{"formula": "Ni3Rh intermetallic", "sg": "Pm-3m, no. 221", "xc": "PET-OMat-S (machine-learned potential)", "volume [Å³ per atom]": 11.7}
{"formula": "CaRh2 intermetallic", "sg": "Fd-3m, no. 227", "xc": "HSE06 hybrid DFT", "volume [Å³ per atom]": 17.5}
{"formula": "ReIr3 intermetallic", "sg": "P6_3/mmc, no. 194", "xc": "GGA-PBEsol", "volume [Å³ per atom]": 14.1}
{"formula": "strontium magnesium hydride SrMg2H6", "sg": "P-31m, no. 162", "case": "-1.5% biaxial strain in the (11-20) plane", "xc": "optPBE-vdW", "volume [Å³ per atom]": 12.9}
{"formula": "gallium boride GaB2", "sg": "P6/mmm, no. 191", "xc": "r2SCAN+D4", "volume [Å³ per atom]": 9.2}
{"formula": "wurtzite InN", "sg": "P6_3mc, no. 186", "xc": "MS2", "volume [Å³ per atom]": 15.7, "experiment": "volume 15.39 Å³/atom (diffraction)"}
{"formula": "SrNi2Ga3 intermetallic", "sg": "P6/mmm, no. 191", "xc": "WC", "volume [Å³ per atom]": 16.7}
{"formula": "lanthanum hafnium phosphide LaHfP2", "sg": "R-3m, no. 166", "xc": "PET-MAD-S 1.6 (machine-learned potential)", "volume [Å³ per atom]": 22.0}